DFT results

| Compound | Space group | Case | Functional | Remark | Result | experimental value |
|---|---|---|---|---|---|---|
| In1 Na1 O8 W2 | P2/c | - | DFT-HSE06 | without LO-TO splitting | ω_max(Γ) 1019 1/cm | - |
| Co2 Fe7 | P-3m1 | (01-11)-oriented surface | DFT-r2SCAN | - | surface energy 2.78 J/m2 | - |
| Al1 Pd1 Pr1 | P-62m | - | DFT-r2SCAN | - | incompressibility 88 GPa | - |
| Ag2 Li1 Mg2 | Cmcm | (041)-oriented surface | DFT-r2SCAN | - | surface energy 0.92 J/m2 | - |
| triclinic Mn4Al11 | - | (02-1)-oriented surface | DFT-r2SCAN | - | surface energy 1.54 J/m2 | - |
| Mo8 Nb1 W2 | C2/m | (010)-oriented surface | DFT-r2SCAN | - | surface energy 3.07 J/m2 | - |
| scheelite-type BaMoO4 | I41/a | - | DFT-r2SCAN | - | κ_L along a at 300 K (BTE, r2SCAN) 2.76 W m⁻¹ K⁻¹; component of the lattice thermal conductivity tensor along b at 300 K (DFT-r2SCAN, BTE) 2.76 W m⁻¹ K⁻¹; c-axis phonon thermal conductivity κ_ph at T = 300 K (Boltzmann transport equation, r²SCAN meta-GGA) 2.23 W m⁻¹ K⁻¹; r2SCAN BTE mean free path Λ_50 at 50% thermal conductivity accumulation at 300 K 15.6 nm; r2SCAN-BTE orientationally averaged lattice thermal conductivity at 300 K in the isotopically pure limit 2.60 W m⁻¹ K⁻¹; 4-phonon to total scattering rate ratio for heat-carrying modes (phonon BTE, r2SCAN, 300 K) 12.2 % | - |
| Hf2 N4 Zr1 | Pnma | (100)-oriented surface | DFT-r2SCAN | - | surface energy 1.77 J/m2 | - |
| In3 Nb12 Ta1 | Fm-3 | (211)-oriented surface | DFT-r2SCAN | - | surface energy 2.20 J/m2 | - |
| Lu2 O3 | Ia-3 | - | DFT-r2SCAN | - | electron density-of-states effective mass 0.44 m0; DOS effective mass m_d* for holes 6.63 m0; minimum CB to CB+1 separation ΔE_min around the CBM 0.92 eV; minimum directional electron effective mass 0.45 m0; electron effective mass in the heaviest direction 0.45 m0; magnitude of the exchange splitting of the conduction band edge 0.00 eV | - |
| Al1 Tb1 Zn1 | P63/mmc | (10-12)-oriented surface | DFT-r2SCAN | - | surface energy 1.11 J/m2 | - |
| Ba4 Nb3 O10 | I4/mmm | - | linear response in r2SCAN | - | EPC constant λ 0.23 | - |
| delafossite CuFeO2 | R-3m | - | r2SCANh | - | cell volume per atom 11.3 Å³/atom | volume 11.41 Å³/atom (diffraction) |
| Ag3 Mg1 Sc4 | Pmmm | - | DFT-r2SCAN | - | total magnetic moment per atom 0.00 μB/atom | - |
| hcp Sc | P63/mmc | - | rev-vdW-DF2 | - | calculated bandgap 0.00 eV | band gap 0 eV (a metal, no gap) |
| Cu2 Se3 Sn1 Te1 Zn1 | P1 | - | DFT-r2SCAN | - | cell volume per atom 24.4 Å³/atom | - |
| Tc2 Ti1 V1 | Fm-3m | (211)-oriented surface | DFT-r2SCAN | - | surface energy 3.09 J/m2 | - |
| Au1 Cd1 Cu1 Se4 Si1 | I-4 | (001)-oriented surface | DFT-r2SCAN | - | surface energy 0.12 J/m2 | - |
| antiperovskite Ce3AlN | Pm-3m | - | DFT-r2SCAN | - | ΔH_f -0.88 eV/atom | - |
| ScFe6Ge6 | P6/mmm | (10-10) surface | DFT-r2SCAN | - | surface energy 1.38 J/m2 | - |
| Ag1 Cu7 | Fm-3m | - | r2SCAN with the coupling to phonons | - | r2SCAN Sommerfeld coefficient 6.08 mJ/(mol K²) | - |
| chalcopyrite LiAlTe2 | - | temperature: 300, mass of: Li, mass: 107.9 | Boltzmann equation in r2SCAN, with Li's mass set to 107.9 | - | r2SCAN Boltzmann-transport lattice thermal conductivity κ_lat at 300 K, averaged over x, y and z, with the mass of one element artificially changed 2.80 W m⁻¹ K⁻¹; lattice thermal conductivity along the most conductive direction at 300 K (BTE, r2SCAN, atomic mass of one element changed) 3.05 W m⁻¹ K⁻¹; lowest directional κ_L at 300 K (r2SCAN, phonon BTE, mass of one element altered) 2.67 W m⁻¹ K⁻¹; ratio of κ_ph along the most conductive direction to that along the least conductive at 300 K with one element assigned a different mass (Boltzmann transport, r²SCAN meta-GGA) 1.14; isotopically pure average lattice thermal conductivity at 300 K (r2SCAN, BTE, one element's mass changed) 2.85 W m⁻¹ K⁻¹; average frequency-normalised phonon broadening at 300 K from Boltzmann transport in r2SCAN with a modified mass for one element 1.50 % | - |
| Cd2 In1 Li1 Se4 | Cm | - | PBEsol, with the gap widened to HSE06's | - | optical dielectric constant ε_∞ with the gap opened to match HSE06 5.8; static dielectric constant ε_0 with a scissor correction to the HSE06 gap 9.5 | - |
| Co1 In8 Tm2 | P4/mmm | - | DFT-r2SCAN | 4f moments left out; the magnetic order is undecided | maximum local magnetic moment 0.37 μ_B; μ_0M_s 0.00 T; absolute value of the spin polarization at E_F 0.00 %; E(lowest non-FM order) − E(FM) -1 meV per magnetic atom | - |